Computed values

[DFT (PBE)] rhombohedral cesium hexabromobismuthate(III) (Cs3BiBr6) (R-3c): calculated band gap = 3.58 eV
[HSE06 hybrid DFT] Rb2K4Kr3Te3 (I4/mmm): calculated band gap = 3.10 eV
[r2SCAN meta-GGA] Sr2EuSnS4 (P4/mmm): calculated band gap = 0.17 eV
[r2SCAN meta-GGA] tetragonal Tl2TeBr6 (I4/m): calculated band gap = 2.34 eV [observed: Tl2TeBr6 (P4/mnc): optical gap = 2.06 eV (optical)]
[r2SCAN meta-GGA] rhombohedral RbNi4Si2 (R-3m), ISPIN = 1: calculated band gap = 0.00 eV
[HSE06 hybrid DFT] K2Ag2SnSe4 (P2/c): calculated band gap = 1.79 eV [observed: K2Ag2SnSe4 (monoclinic): band gap = 1.8 eV (single crystal)]
[DFT (PBE)] monoclinic LiBeB (P21/m): calculated band gap = 0.00 eV
[DD-r2SCANH with spin-orbit coupling] tetragonal SrCu2SiS4 (I-42m): calculated band gap = 2.67 eV [observed: SrCu2SiS4 (trigonal): band gap = 3.4 eV]
[vdW-DF-cx] triclinic SbAsP2Se6 (P1), ISPIN = 1: calculated band gap = 0.26 eV
[HSE06 hybrid DFT] monoclinic BaSi3P2Se4 (C2/c): calculated band gap = 2.54 eV
[evGW0] teepleite (Na2[B(OH)4]Cl): calculated band gap = 9.26 eV
[r2SCAN meta-GGA] orthorhombic Hf6NiSi3 (Amm2): calculated band gap = 0.00 eV